Task: estimate the DFT (r2SCAN) result for Pd3Pt2 (space group I4/mmm, #139) (remark: the magnetic order is undecided).
Answer: site magnetic moment (max.) 0.37 Bohr magnetons, μ_0M_s 0.27 T, magnitude of the spin polarization at the Fermi level 43 % and ferromagnetic stabilization energy relative to the lowest competing magnetic order 3 meV per magnetic atom

Task: estimate the DFT (r2SCAN) result for Mn2SiO4 (space group Pnma).
Answer: site magnetic moment (max.) 4.21 Bohr magnetons, μ_0M_s 0.00 T and ferromagnetic stabilization energy relative to the lowest competing magnetic order -38 meV per magnetic atom
Measurements on Mn2SiO4 (Pnma) find an ordered moment of 4.33 μB (tephroite, single crystal, for Mn, 20 K, M2 site, antiferromagnetic component, in applied magnetic field, polarized neutron diffraction).

Task: estimate the DFT (r2SCAN) result for Cu6CdFe2Sn3S12 (space group I-4, #82).
Answer: site magnetic moment (max.) 3.24 Bohr magnetons, μ_0M_s 0.00 T and ferromagnetic stabilization energy relative to the lowest competing magnetic order -6 meV per magnetic atom

Task: estimate the DFT (r2SCAN) result for NiNb3S6 (space group P6_322, #182).
Answer: site magnetic moment (max.) 1.22 Bohr magnetons, μ_0M_s 0.00 T, magnitude of the spin polarization at the Fermi level 0.00 % and ferromagnetic stabilization energy relative to the lowest competing magnetic order -10 meV per magnetic atom

Q: What does DFT (r2SCAN) give for Tl2CuBr4 (space group P4/mmm, #123)?
A: The site magnetic moment (max.) is 0.47 Bohr magnetons, the μ_0M_s is 0.00 T and the ferromagnetic stabilization energy relative to the lowest competing magnetic order is -21 meV per magnetic atom.

Q: What does DFT (r2SCAN) give for Heusler Co2ZrSn (space group Fm-3m, #225)?
A: The site magnetic moment (max.) is 1.25 Bohr magnetons, the μ_0M_s is 0.38 T, the magnitude of the spin polarization at the Fermi level is 100 % and the ferromagnetic stabilization energy relative to the lowest competing magnetic order is 119 meV per magnetic atom.
Measurements on it find a saturation moment per atom of 0.41 μB.

Q: What does DFT (r2SCAN) give for Zr5C4 (space group R-3m, #166) (remark: the magnetic order is undecided)?
A: The site magnetic moment (max.) is 0.06 Bohr magnetons, the μ_0M_s is 0.03 T and the magnitude of the spin polarization at the Fermi level is 29 %.

Q: What does DFT (r2SCAN) give for CeTa2O6 (space group P4/mmm) (remark: the magnetic order is undecided)?
A: The site magnetic moment (max.) is 1.14 Bohr magnetons, the μ_0M_s is 0.11 T, the magnitude of the spin polarization at the Fermi level is 50 % and the ferromagnetic stabilization energy relative to the lowest competing magnetic order is 4 meV per magnetic atom.

Task: estimate the DFT (r2SCAN) result for Pr5GeSi2 (space group I4/mcm, #140) (remark: 4f moments left out).
Answer: site magnetic moment (max.) 0.37 Bohr magnetons, μ_0M_s 0.05 T, magnitude of the spin polarization at the Fermi level 42 % and ferromagnetic stabilization energy relative to the lowest competing magnetic order 28 meV per magnetic atom

Q: What does DFT (r2SCAN) give for hcp yttrium (space group P6_3/mmc, #194)?
A: The site magnetic moment (max.) is 0.41 Bohr magnetons, the μ_0M_s is 0.24 T, the magnitude of the spin polarization at the Fermi level is 7 % and the ferromagnetic stabilization energy relative to the lowest competing magnetic order is 6 meV per magnetic atom.

Q: What does DFT (r2SCAN) give for MnFe4Si3 (space group Amm2, #38) (remark: the magnetic order is undecided)?
A: The site magnetic moment (max.) is 3.17 Bohr magnetons, the μ_0M_s is 1.32 T, the magnitude of the spin polarization at the Fermi level is 54 % and the ferromagnetic stabilization energy relative to the lowest competing magnetic order is 1 meV per magnetic atom.
Measurements on MnFe4Si3 (alloy, P63/mcm) find a saturation moment per atom of 0.9523 μB (20 K, vibrating-sample magnetometry).

Task: estimate the r2SCAN+rVV10 result for Cs6ReAs4 (space group P6_3mc, #186) (remark: the magnetic order is undecided).
Answer: site magnetic moment (max.) 0.09 Bohr magnetons, μ_0M_s 0.01 T and magnitude of the spin polarization at the Fermi level 19 %

Task: estimate the DFT (r2SCAN) result for GaIrO4 (space group I4_1md, #109).
Answer: site magnetic moment (max.) 0.52 Bohr magnetons, μ_0M_s 0.00 T, magnitude of the spin polarization at the Fermi level 0.00 % and ferromagnetic stabilization energy relative to the lowest competing magnetic order -18.7 meV per magnetic atom

Task: estimate the r2SCAN+U result for Na2Ni7O14 (space group P-1, #2).
Answer: site magnetic moment (max.) 0.93 Bohr magnetons, μ_0M_s 0.00 T and ferromagnetic stabilization energy relative to the lowest competing magnetic order -5 meV per magnetic atom

Task: estimate the DFT (r2SCAN) result for Fe21Al2B6 (space group Fm-3m, #225).
Answer: site magnetic moment (max.) 3.05 Bohr magnetons, μ_0M_s 1.91 T, magnitude of the spin polarization at the Fermi level 28 % and ferromagnetic stabilization energy relative to the lowest competing magnetic order 47 meV per magnetic atom

Q: What does r2SCAN+U give for Li2Cr(CO3)(PO4) (space group P2_1, #4)?
A: The site magnetic moment (max.) is 2.44 Bohr magnetons, the μ_0M_s is 0.00 T and the ferromagnetic stabilization energy relative to the lowest competing magnetic order is -1 meV per magnetic atom.

Task: estimate the r2SCAN+U result for CsGdCoO3 (space group Cmcm, #63) (remark: the magnetic order is undecided).
Answer: site magnetic moment (max.) 6.85 Bohr magnetons, μ_0M_s 0.42 T and ferromagnetic stabilization energy relative to the lowest competing magnetic order -28 meV per magnetic atom

Task: estimate the DFT (r2SCAN) result for UOsGa3 (space group Pnma, #62).
Answer: site magnetic moment (max.) 2.26 Bohr magnetons, μ_0M_s 0.00 T, magnitude of the spin polarization at the Fermi level 0.00 % and ferromagnetic stabilization energy relative to the lowest competing magnetic order -45 meV per magnetic atom

Task: estimate the r2SCAN+U result for Mg2Mn3O8 (space group C2/m, #12).
Answer: site magnetic moment (max.) 2.63 Bohr magnetons, μ_0M_s 0.00 T and ferromagnetic stabilization energy relative to the lowest competing magnetic order -3 meV per magnetic atom

Q: What does r2SCAN+U give for CuZnW2O8 (space group P1, #1)?
A: The site magnetic moment (max.) is 0.70 Bohr magnetons, the μ_0M_s is 0.00 T and the ferromagnetic stabilization energy relative to the lowest competing magnetic order is -3 meV per magnetic atom.

Q: What does hybrid DFT (HSE06) give for MgV4O10 (space group Amm2, #38)?
A: The site magnetic moment (max.) is 0.69 Bohr magnetons, the μ_0M_s is 0.00 T and the ferromagnetic stabilization energy relative to the lowest competing magnetic order is -8 meV per magnetic atom.

Task: estimate the r2SCAN+U result for ScMo2O6 (space group P21).
Answer: site magnetic moment (max.) 1.05 Bohr magnetons and μ_0M_s 0.00 T

Q: What does r2SCAN+U give for TlCuF6 (space group R-3, #148)?
A: The site magnetic moment (max.) is 1.23 Bohr magnetons, the μ_0M_s is 0.00 T and the ferromagnetic stabilization energy relative to the lowest competing magnetic order is -4 meV per magnetic atom.

Task: estimate the DFT (r2SCAN) result for Ti6Sn2N (space group P-3m1, #164) (remark: the magnetic order is undecided).
Answer: site magnetic moment (max.) 0.23 Bohr magnetons, μ_0M_s 0.00 T, magnitude of the spin polarization at the Fermi level 0.00 % and ferromagnetic stabilization energy relative to the lowest competing magnetic order -3 meV per magnetic atom